Formula & Space group & System & Functional & Remark & Result & experiment \\
\hline
B₄GeO₈ & #5 & temperature: 300 & Boltzmann equation in r2SCAN & - & r2SCAN direction-averaged lattice thermal conductivity κ_L at 300 K 39.6 W/m·K; lowest directional κ_L at 300 K (r2SCAN, phonon BTE) 30.80 W/m·K; lattice thermal conductivity anisotropy ratio κ_max/κ_min at 300 K (BTE, r2SCAN) 1.69; mean relative spectral width of the phonon modes at 300 K from Boltzmann transport theory at the r²SCAN level 0.55 %; ratio of coherence conductivity κ_c to total lattice thermal conductivity κ_L at 300 K (BTE with the r2SCAN functional) 0.49 % & - \\
Cs₂PbSi & #122 & temperature: 300 & Boltzmann equation in r2SCAN & - & r2SCAN direction-averaged lattice thermal conductivity κ_L at 300 K 0.20 W/m·K; lowest directional κ_L at 300 K (r2SCAN, phonon BTE) 0.19 W/m·K; lattice thermal conductivity anisotropy ratio κ_max/κ_min at 300 K (BTE, r2SCAN) 1.06; mean relative spectral width of the phonon modes at 300 K from Boltzmann transport theory at the r²SCAN level 7.68 %; ratio of coherence conductivity κ_c to total lattice thermal conductivity κ_L at 300 K (BTE with the r2SCAN functional) 47.45 % & - \\
MgN₂Zr & #166 & temperature: 300 & Boltzmann equation in r2SCAN & - & r2SCAN direction-averaged lattice thermal conductivity κ_L at 300 K 15.7 W/m·K; lowest directional κ_L at 300 K (r2SCAN, phonon BTE) 10.53 W/m·K; lattice thermal conductivity anisotropy ratio κ_max/κ_min at 300 K (BTE, r2SCAN) 1.74; mean relative spectral width of the phonon modes at 300 K from Boltzmann transport theory at the r²SCAN level 1.98 %; ratio of coherence conductivity κ_c to total lattice thermal conductivity κ_L at 300 K (BTE with the r2SCAN functional) 1.76 % & - \\
AgLiLu₂Mg₈S₁₂ & #22 & temperature: 300 & Boltzmann equation in r2SCAN & - & r2SCAN direction-averaged lattice thermal conductivity κ_L at 300 K 1.7 W/m·K; lowest directional κ_L at 300 K (r2SCAN, phonon BTE) 1.37 W/m·K; lattice thermal conductivity anisotropy ratio κ_max/κ_min at 300 K (BTE, r2SCAN) 1.57; r2SCAN average phonon linewidth-to-frequency ratio at 300 K 3.5 % & - \\
Be2GeO4 & I-42d & temperature: 300 & Boltzmann equation in r2SCAN & - & r2SCAN direction-averaged lattice thermal conductivity κ_L at 300 K 49.2 W/m·K; lowest directional κ_L at 300 K (r2SCAN, phonon BTE) 48.53 W/m·K; lattice thermal conductivity anisotropy ratio κ_max/κ_min at 300 K (BTE, r2SCAN) 1.02; mean relative spectral width of the phonon modes at 300 K from Boltzmann transport theory at the r²SCAN level 0.40 %; ratio of coherence conductivity κ_c to total lattice thermal conductivity κ_L at 300 K (BTE with the r2SCAN functional) 1.00 % & - \\
Ba₂CrO₆Os & #225 & temperature: 300 & Boltzmann equation in r2SCAN & without scattering by spins & r2SCAN direction-averaged lattice thermal conductivity κ_L at 300 K 10.2 W/m·K; lowest directional κ_L at 300 K (r2SCAN, phonon BTE) 10.24 W/m·K; lattice thermal conductivity anisotropy ratio κ_max/κ_min at 300 K (BTE, r2SCAN) 1.00 & - \\
Mg₂O₃V & #164 & temperature: 300 & Boltzmann equation in r2SCAN & without scattering by spins & r2SCAN direction-averaged lattice thermal conductivity κ_L at 300 K 27.8 W/m·K; lowest directional κ_L at 300 K (r2SCAN, phonon BTE) 24.14 W/m·K; lattice thermal conductivity anisotropy ratio κ_max/κ_min at 300 K (BTE, r2SCAN) 1.23 & - \\
Zn2SnAs2Se & I-4m2 & temperature: 300 & Boltzmann equation in r2SCAN & - & r2SCAN direction-averaged lattice thermal conductivity κ_L at 300 K 13.4 W/m·K; lowest directional κ_L at 300 K (r2SCAN, phonon BTE) 9.93 W/m·K; lattice thermal conductivity anisotropy ratio κ_max/κ_min at 300 K (BTE, r2SCAN) 1.53; mean relative spectral width of the phonon modes at 300 K from Boltzmann transport theory at the r²SCAN level 1.04 %; ratio of coherence conductivity κ_c to total lattice thermal conductivity κ_L at 300 K (BTE with the r2SCAN functional) 0.70 % & - \\
PdPt7S8 & P-4 & temperature: 300 & Boltzmann equation in r2SCAN & - & r2SCAN direction-averaged lattice thermal conductivity κ_L at 300 K 24.9 W/m·K; lowest directional κ_L at 300 K (r2SCAN, phonon BTE) 24.79 W/m·K; lattice thermal conductivity anisotropy ratio κ_max/κ_min at 300 K (BTE, r2SCAN) 1.01; mean relative spectral width of the phonon modes at 300 K from Boltzmann transport theory at the r²SCAN level 0.18 %; ratio of coherence conductivity κ_c to total lattice thermal conductivity κ_L at 300 K (BTE with the r2SCAN functional) 0.40 % & - \\
MoN₄Sc₂ & #227 & temperature: 300 & Boltzmann equation in r2SCAN & - & r2SCAN direction-averaged lattice thermal conductivity κ_L at 300 K 16.4 W/m·K; lowest directional κ_L at 300 K (r2SCAN, phonon BTE) 16.38 W/m·K; lattice thermal conductivity anisotropy ratio κ_max/κ_min at 300 K (BTE, r2SCAN) 1.00; mean relative spectral width of the phonon modes at 300 K from Boltzmann transport theory at the r²SCAN level 1.82 %; ratio of coherence conductivity κ_c to total lattice thermal conductivity κ_L at 300 K (BTE with the r2SCAN functional) 2.94 % & - \\
α-Al2O3 & R-3c & temperature: 300 & Boltzmann equation in r2SCAN & - & r2SCAN direction-averaged lattice thermal conductivity κ_L at 300 K 36.5 W/m·K; lowest directional κ_L at 300 K (r2SCAN, phonon BTE) 35.35 W/m·K; lattice thermal conductivity anisotropy ratio κ_max/κ_min at 300 K (BTE, r2SCAN) 1.10; mean relative spectral width of the phonon modes at 300 K from Boltzmann transport theory at the r²SCAN level 0.72 %; ratio of coherence conductivity κ_c to total lattice thermal conductivity κ_L at 300 K (BTE with the r2SCAN functional) 1.67 % & thermal conductivity = 30 W/(m K) (300 K) \\
BrIPd & #82 & temperature: 300 & Boltzmann equation in r2SCAN & - & r2SCAN direction-averaged lattice thermal conductivity κ_L at 300 K 0.84 W/m·K; lowest directional κ_L at 300 K (r2SCAN, phonon BTE) 0.57 W/m·K; lattice thermal conductivity anisotropy ratio κ_max/κ_min at 300 K (BTE, r2SCAN) 2.43; mean relative spectral width of the phonon modes at 300 K from Boltzmann transport theory at the r²SCAN level 2.00 %; ratio of coherence conductivity κ_c to total lattice thermal conductivity κ_L at 300 K (BTE with the r2SCAN functional) 11.28 % & - \\
ordered CsGe₀.₅Si₀.₅ & #120 & temperature: 300 & Boltzmann equation in r2SCAN & - & r2SCAN direction-averaged lattice thermal conductivity κ_L at 300 K 0.31 W/m·K; lowest directional κ_L at 300 K (r2SCAN, phonon BTE) 0.28 W/m·K; lattice thermal conductivity anisotropy ratio κ_max/κ_min at 300 K (BTE, r2SCAN) 1.15; mean relative spectral width of the phonon modes at 300 K from Boltzmann transport theory at the r²SCAN level 6.30 %; ratio of coherence conductivity κ_c to total lattice thermal conductivity κ_L at 300 K (BTE with the r2SCAN functional) 39.00 % & - \\
Mg2GeO4 & Fd-3m & temperature: 300 & Boltzmann equation in r2SCAN & - & r2SCAN direction-averaged lattice thermal conductivity κ_L at 300 K 34.2 W/m·K; lowest directional κ_L at 300 K (r2SCAN, phonon BTE) 34.17 W/m·K; lattice thermal conductivity anisotropy ratio κ_max/κ_min at 300 K (BTE, r2SCAN) 1.00; mean relative spectral width of the phonon modes at 300 K from Boltzmann transport theory at the r²SCAN level 0.80 %; ratio of coherence conductivity κ_c to total lattice thermal conductivity κ_L at 300 K (BTE with the r2SCAN functional) 2.00 % & - \\
ordered Hg₀.₅Cd₀.₅Te & #122 & temperature: 300 & Boltzmann equation in r2SCAN & - & r2SCAN direction-averaged lattice thermal conductivity κ_L at 300 K 0.86 W/m·K; lowest directional κ_L at 300 K (r2SCAN, phonon BTE) 0.83 W/m·K; lattice thermal conductivity anisotropy ratio κ_max/κ_min at 300 K (BTE, r2SCAN) 1.10; mean relative spectral width of the phonon modes at 300 K from Boltzmann transport theory at the r²SCAN level 6.04 %; ratio of coherence conductivity κ_c to total lattice thermal conductivity κ_L at 300 K (BTE with the r2SCAN functional) 10.73 % & - \\
BeSc2Se4 & Pnma & temperature: 300 & Boltzmann equation in r2SCAN & - & r2SCAN direction-averaged lattice thermal conductivity κ_L at 300 K 5.08 W/m·K; lowest directional κ_L at 300 K (r2SCAN, phonon BTE) 4.19 W/m·K; lattice thermal conductivity anisotropy ratio κ_max/κ_min at 300 K (BTE, r2SCAN) 1.41; r2SCAN average phonon linewidth-to-frequency ratio at 300 K 1.2 %; ratio of coherence conductivity κ_c to total lattice thermal conductivity κ_L at 300 K (BTE with the r2SCAN functional) 5.22 % & - \\